[r2SCAN+U] CuNi2PtO5 in C2/m, No. 12: formation energy per atom = -0.91 eV per atom
[DFT (r2SCAN)] GaVO2 in R-3m, No. 166: formation energy per atom = -1.98 eV per atom
[DFT (r2SCAN)] CoZr3S6 in Cm, No. 8: formation energy per atom = -1.58 eV per atom
[r2SCAN+rVV10] LaIrGe in P4/nmm, No. 129: formation energy per atom = -0.87 eV per atom
[DFT (r2SCAN)] BaTi5GaN2 in Cmcm, No. 63: formation energy per atom = -1.05 eV per atom
[r2SCAN+rVV10] ZnAlSbSe in R3m: formation energy per atom = -0.50 eV per atom
[DFT (r2SCAN)] LuMoO3 in P2_1/c, No. 14: formation energy per atom = -2.91 eV per atom
[DFT (r2SCAN)] Au2RuO6 in P-4n2, No. 118: formation energy per atom = -0.40 eV per atom
[r2SCAN+rVV10] TiTa2O7 in Pnna, No. 52, no spin: formation energy per atom = -3.17 eV per atom
[DFT (r2SCAN)] Y2Fe3Ir in P63/mmc: formation energy per atom = -0.28 eV per atom
[r2SCAN+rVV10] ScHf3N5 in Cmcm, No. 63: formation energy per atom = -2.00 eV per atom
[DFT (r2SCAN)] L10 VRh: formation energy per atom = -0.40 eV per atom
[r2SCAN+U] Y3GaO6 in Ia-3, No. 206, no spin: formation energy per atom = -3.40 eV per atom
[DFT (r2SCAN)] Zr7NbCoPd8Pb8 in R3m, No. 160: formation energy per atom = -0.48 eV per atom
[r2SCAN+U+rVV10] FeTiSnO6 in P-42_1m, No. 113: formation energy per atom = -2.17 eV per atom
[r2SCAN+U] Cd4NiO5 in R-3m, No. 166: formation energy per atom = -1.27 eV per atom
[DFT (r2SCAN)] Li4Hg2O3 in P4/mmm, No. 123: formation energy per atom = -1.45 eV per atom
[DFT (r2SCAN)] LaGa3O6 in Pbcn, No. 60: formation energy per atom = -2.48 eV per atom
[r2SCAN+U] Li2CuO2 (dilithium cuprate) in C2/m, No. 12: formation energy per atom = -1.58 eV per atom; vs expt.: Li2CuO2 (Immm): formation enthalpy = -780.6 kJ/mol, or -1.618 eV/atom (powder, 298 K, HCl solution calorimetry at room temperature)
[DFT (r2SCAN)] CaZnSnN2 in P4/nmm, No. 129: formation energy per atom = -0.27 eV per atom
[DFT (r2SCAN)] Li27Cr4N16 in Cm, No. 8: formation energy per atom = -0.71 eV per atom
[DFT (r2SCAN)] Ba2Sr2MnFeTaWO12 in Cc: formation energy per atom = -2.81 eV per atom
[r2SCAN+rVV10] NbCuSiSb in Pmmn, No. 59: formation energy per atom = -0.21 eV per atom
[r2SCAN+rVV10] TiNb2O7 (titanium niobate) in P2_1/c, No. 14, no spin: formation energy per atom = -3.06 eV per atom
[r2SCAN+rVV10] Sn2Sb2Te5 in P-3m1, No. 164: formation energy per atom = -0.20 eV per atom
[DFT (r2SCAN)] Cr2MnGe in Pmmn: formation energy per atom = -0.05 eV per atom
[DFT (PBEsol)] Mn3N in P-6m2: formation energy per atom = -0.25 eV per atom; vs expt.: Mn3N (phase not stated): formation enthalpy = -31.2 kcal/mol (298 K)
[DFT (r2SCAN)] MnCo2CuAl4 in Cmmm, No. 65: formation energy per atom = -0.38 eV per atom
[DFT (r2SCAN)] CsRb2Ag3Bi2 in R-3m, No. 166: formation energy per atom = -0.35 eV per atom
[r2SCAN+U] LiMn2MoO4 in I4/mmm: formation energy per atom = -2.00 eV per atom
[DFT (r2SCAN)] TaN2 (tantalum dinitride) in Immm, No. 71: formation energy per atom = -0.92 eV per atom
[DFT (r2SCAN)] InTi4N5 in P-3m1: formation energy per atom = -1.44 eV per atom